Mo3TiN4 (P-6m2) by PET-OMAD-S (machine-learned potential) (remark: without LO-TO splitting) => highest optical phonon frequency at Γ 655 1/cm
SnAl2CaO6 (R3) by SevenNet-0 (machine-learned potential) => GH 76.29 GPa, Hill Young's modulus EH 196.1 GPa, stiffness matrix element C11 301.2 GPa, stiffness matrix element C12 134.4 GPa, stiffness matrix element C13 75.06 GPa, stiffness matrix element C33 226.5 GPa
Bi3O4Cl (P4/mmm), on the lattice of Bi3O4Br by r2SCAN+D4 => total (electronic + ionic) dielectric constant 44.4
YC2 (Cmmm) by r²SCAN (remark: doubtful: the cells may differ in a second way, such as a distortion that only some of them made, so their differences needn't come from the stated change) => volume 11.0 A^3/atom; vs lab value: YC2 (I4/mmm): volume = 13.95 Å³/atom (diffraction)
PbAu3Ba2 (Pmm2) by BEEF-vdW => formation energy -0.69 eV atom⁻¹
Ga5Zr3 (Pmmm), on the lattice of Ti3Ga5 by PBEsol => DOS within ~0.2 eV of EF 0.382 states/eV per atom
GaCu2ScO4 (P-3m1), +1.5% biaxial strain in the (0001) plane by PET-OMat-S (machine-learned potential) => lattice thermal conductivity (κxx + κyy + κzz)/3 at 300 K 10.20 W m⁻¹ K⁻¹, basal-plane (⊥ c) lattice thermal conductivity at T = 300 K 8.067 W m⁻¹ K⁻¹, lattice thermal conductivity parallel to c (300 K) 14.46 W m⁻¹ K⁻¹, average κL at 300 K (isotopically pure) 10.36 W m⁻¹ K⁻¹
Y2ZnNiB2N2 (P-4m2) by r²SCAN => crystal density 6.182 g/cm3, average nearest-neighbor distance 1.864 Å, unit cell dimension a 3.492 Å, lattice parameter c 7.745 Å, ⟨dNN⟩ (Zn site, 4-fold coordination) 2.207 Å